{"compound": "rhombohedral Bi2O3 (bismuth sesquioxide)", "space_group": "R-3c, rhombohedral", "expt.": "Bi2O3 (P21/c): formation enthalpy -570.7 kJ/mol (298 K, Kubaschewski thermochemical tables)", "method": "r²SCAN", "remark": "doubtful", "E_form [eV per atom]": -1.24}
{"compound": "cubic NbMn4Pb", "space_group": "F-43m, cubic", "method": "LDA", "magnetic moment [μ_B/atom]": 0.44}